Rb2Na2PBr (space group P4mm)
functional: DFT-PBE
elastic constant C33: 19.38 GPa
elastic constant C44: 5.79 GPa
Poisson's ratio (Hill average): 0.284
longitudinal speed of sound in a polycrystal: 3.001 km/s
transverse speed of sound in a polycrystal: 1.648 km/s
elastic Debye temperature: 168.9 K

Mg3SSe2 (space group I-4m2)
functional: revPBE+D3(BJ)
elastic constant C33: 58.95 GPa
elastic constant C44: 20.33 GPa
Poisson's ratio (Hill average): 0.379
longitudinal speed of sound in a polycrystal: 4.894 km/s
transverse speed of sound in a polycrystal: 2.161 km/s
elastic Debye temperature: 248.8 K

In2GaAl3P6 (space group P3m1), on the lattice of In2GaAl3As6
functional: DFT-PBE
elastic constant C33: 105.7 GPa
elastic constant C44: 31.82 GPa
Poisson's ratio (Hill average): 0.155
longitudinal speed of sound in a polycrystal: 5.397 km/s
transverse speed of sound in a polycrystal: 3.448 km/s
elastic Debye temperature: 383.5 K

TaGaRb4F12 (space group #164)
functional: DFT-PBEsol
elastic constant C33: 13.02 GPa
elastic constant C44: 1.60 GPa

Zn5CdSTe5 (space group #156)
functional: DFT-PBEsol
elastic constant C33: 101.2 GPa
elastic constant C44: 17.56 GPa
Poisson's ratio (Hill average): 0.316
longitudinal speed of sound in a polycrystal: 3.739 km/s
transverse speed of sound in a polycrystal: 1.938 km/s
elastic Debye temperature: 214.3 K

AlInCu2O4 (space group #164)
functional: RPBE
elastic constant C33: 372.6 GPa
elastic constant C44: 18.26 GPa
Poisson's ratio (Hill average): 0.355
longitudinal speed of sound in a polycrystal: 5.742 km/s
transverse speed of sound in a polycrystal: 2.726 km/s
elastic Debye temperature: 393.0 K

wurtzite cadmium monosulfide
functional: DFT-PBEsol
elastic constant C33: 94.70 GPa
elastic constant C44: 15.09 GPa
Poisson's ratio (Hill average): 0.370
longitudinal speed of sound in a polycrystal: 4.179 km/s
transverse speed of sound in a polycrystal: 1.898 km/s
elastic Debye temperature: 218.2 K
experiment: C33 94.8 GPa (single crystal, 298 K), C44 15.04 GPa (hexagonal, single crystal, constant electric field), Poisson's ratio 0.38 (hexagonal, polycrystal, 293 K), longitudinal speed of sound 4.5 km/s (single crystal, 300 K, piezoelectrically active mode), transverse speed of sound 1.84 km/s (wurtzite), Debye temperature 219 K (wurtzite, 0 K)

Hg2MgS3 (space group #156)
functional: DFT-PBEsol
elastic constant C33: 88.28 GPa
elastic constant C44: 14.09 GPa
Poisson's ratio (Hill average): 0.373
longitudinal speed of sound in a polycrystal: 3.700 km/s
transverse speed of sound in a polycrystal: 1.664 km/s
elastic Debye temperature: 192.4 K

Sn2Mo (space group #180)
functional: DFT-r2SCAN
elastic constant C33: 272.6 GPa
elastic constant C44: 77.32 GPa
Poisson's ratio (Hill average): 0.252
longitudinal speed of sound in a polycrystal: 5.067 km/s
transverse speed of sound in a polycrystal: 2.918 km/s
elastic Debye temperature: 358.6 K

wurtzite aluminum monophosphide (space group #186)
functional: DFT-PBEsol
elastic constant C33: 172.2 GPa
elastic constant C44: 36.13 GPa

zinc(II) iodide (space group #137)
functional: r²SCAN+D3(BJ)
elastic constant C33: 17.08 GPa
elastic constant C44: 8.07 GPa
Poisson's ratio (Hill average): 0.267

hcp elemental lead
functional: DFT-PBEsol
elastic constant C33: 60.08 GPa
elastic constant C44: 7.95 GPa
Poisson's ratio (Hill average): 0.390
longitudinal speed of sound in a polycrystal: 2.304 km/s
transverse speed of sound in a polycrystal: 0.978 km/s
elastic Debye temperature: 106.0 K
experiment: Pb (Fm-3m): Poisson's ratio 0.425, transverse speed of sound 700 m/s, or 0.7 km/s (293 K); Pb (fcc, Fm-3m): longitudinal speed of sound 2050 m/s (293 K), Debye temperature 88 K

ilmenite-type MgGeO3 (space group R-3)
functional: DFT (LDA)
elastic constant C33: 309.1 GPa
elastic constant C44: 93.37 GPa
Poisson's ratio (Hill average): 0.264
longitudinal speed of sound in a polycrystal: 8.100 km/s
transverse speed of sound in a polycrystal: 4.584 km/s
elastic Debye temperature: 717.3 K
experiment: longitudinal speed of sound 7.97 km/s (ilmenite structure, polycrystal), transverse speed of sound 4.21 km/s (ilmenite structure, polycrystal)

LaInTe3 (space group P3m1)
functional: PBE+D3(BJ)
elastic constant C33: 38.41 GPa
elastic constant C44: 12.13 GPa
Poisson's ratio (Hill average): 0.345

Sn2SrCaO6 (space group #123)
functional: DFT-PBEsol
elastic constant C33: 313.6 GPa
elastic constant C44: 71.79 GPa
Poisson's ratio (Hill average): 0.266
longitudinal speed of sound in a polycrystal: 6.911 km/s
transverse speed of sound in a polycrystal: 3.901 km/s
elastic Debye temperature: 546.3 K

C40 vanadium disilicide
functional: DFT (LDA)
elastic constant C33: 477.0 GPa
elastic constant C44: 149.3 GPa
Poisson's ratio (Hill average): 0.168
longitudinal speed of sound in a polycrystal: 9.210 km/s
transverse speed of sound in a polycrystal: 5.816 km/s
elastic Debye temperature: 827.9 K
experiment: C33 422.3 GPa (experimental value quoted from Chu et al. 1996), C44 135.7 GPa (experimental value quoted from Chu et al. 1996), Poisson's ratio 0.158 (single crystal, Hill average of measured single-crystal elastic constants), longitudinal speed of sound 8.757 km/s (ultrasonic), transverse speed of sound 5.54 km/s (by ultrasonic measurement), Debye temperature 665 K (calorimetric, low-temperature specific heat)

AlGaAsSb (space group #160)
functional: DFT-PBE
elastic constant C33: 112.3 GPa
elastic constant C44: 29.50 GPa
Poisson's ratio (Hill average): 0.243
Vickers hardness (empirical estimate): 5.107 GPa
longitudinal speed of sound in a polycrystal: 4.675 km/s
transverse speed of sound in a polycrystal: 2.724 km/s

ordered Ta0.5Nb0.5Se4 (space group #89)
functional: DFT-PBE
elastic constant C33: 125.4 GPa
elastic constant C44: 25.44 GPa

rutile ZnF2 (space group P42/mnm)
functional: DFT-PBE
elastic constant C33: 178.6 GPa
elastic constant C44: 30.97 GPa
Poisson's ratio (Hill average): 0.343
longitudinal speed of sound in a polycrystal: 5.395 km/s
transverse speed of sound in a polycrystal: 2.638 km/s
elastic Debye temperature: 382.2 K
experiment: C33 192.2 GPa, C44 39.5 GPa, Poisson's ratio 0.334 (rutile, 296 K, Hill average from single-crystal elastic constants, ultrasonic pulse), longitudinal speed of sound 5.643 km/s (rutile, 296 K, isotropic Hill average from single-crystal elastic constants, ultrasonic pulse), transverse speed of sound 2.818 km/s (rutile, 298 K, Hill average of single-crystal constants, ultrasonic pulse), Debye temperature 416.7 K (rutile, 296 K, from elastic constants, from Hill average sound velocities at room temperature, ultrasonic pulse)

boron nitride (space group #187)
functional: DFT (LDA)
elastic constant C33: 36.34 GPa
elastic constant C44: 7.23 GPa
Poisson's ratio (Hill average): 0.224
experiment: BN (cubic, F-43m): Poisson's ratio 0.12

Al2SrTe4 (space group #97)
functional: DFT-PBEsol
elastic constant C33: 75.33 GPa
elastic constant C44: 20.68 GPa
Poisson's ratio (Hill average): 0.244
longitudinal speed of sound in a polycrystal: 3.256 km/s
transverse speed of sound in a polycrystal: 1.894 km/s
elastic Debye temperature: 197.3 K

t-elemental selenium
functional: PBE+D3
remark: doubtful: it relaxed to a cell whose proportions differ from the given one's by over 8%
elastic constant C33: 88.06 GPa
elastic constant C44: 28.62 GPa
Poisson's ratio (Hill average): 0.194
experiment: C33 74.1 GPa (hexagonal, single crystal, 300 K), C44 18.3 GPa (at room temperature, on a single crystal), Poisson's ratio 0.27 (trigonal, isotropic value calculated from elastic data)

Bi2Mg2Ca (space group #164)
functional: DFT-PBEsol
elastic constant C33: 62.26 GPa
elastic constant C44: 26.16 GPa
Poisson's ratio (Hill average): 0.241
longitudinal speed of sound in a polycrystal: 3.505 km/s
transverse speed of sound in a polycrystal: 2.048 km/s
elastic Debye temperature: 219.0 K

InBP2 (space group P-4m2)
functional: revPBE
elastic constant C33: 181.8 GPa
elastic constant C44: 63.93 GPa